compound, space group, case, method, remark, result, observed
Sc2Ta2N, "P4/nmm, no. 129", -, r²SCAN, -, mean atomic volume 16.6 A^3/atom, -
Sr2AgHgSnBi, "P3m1, no. 156", -, r2SCAN+rVV10, -, net spin moment 0.00 μ_B/atom, -
NaYSn, P4/nmm, -, r²SCAN, -, relative energy of the MgAgAs-type (half-Heusler) polymorph 97 meV atom⁻¹, -
ScNiAs, "Pnma, no. 62", -, r2SCAN+rVV10, -, enthalpy of formation -1.11 eV/atom, -
CeVO4, "P21/c, no. 14", -, HSE06, -, calculated Eg^dir 0.57 eV, "CeVO4 (I41/amd): band gap = 1.8 eV (powder, diffuse reflectance)"
In2Ge2S3, "P-3m1, no. 164", -, r2SCAN+rVV10, -, mean atomic volume 23.9 A^3/atom, -
Ag4MnSO3, "P-3m1, no. 164", -, r2SCAN+rVV10, the magnetic order is undecided, largest atomic magnetic moment 3.89 Bohr magnetons; μ_0M_s 0.00 T; abs((N_↑ − N_↓)/(N_↑ + N_↓)) at EF 0.00 %; magnetic energy difference ΔE = E_other − EFM (lowest-energy other order) -1 meV per magnetic atom, -
MgTaN2, "Cmcm, no. 63", -, r²SCAN, -, calculated electronic band gap 0.00 eV, -
V2Mo3N6, "P63/mcm, no. 193", -, r²SCAN, -, calculated Eg^dir 0.12 eV; bandgap calculated with spin–orbit coupling (SOC) 0.06 eV, -
Ti2P, Pnma, (112) surface, r²SCAN, -, surface formation energy 2.03 J/m2, -
ScInHfS5, "I41md, no. 109", -, r2SCAN+rVV10, -, mean atomic volume 23.0 A^3/atom, -
Zn3(PO4)2, P-1, -, r²SCAN, -, net spin moment 0.00 μ_B/atom, -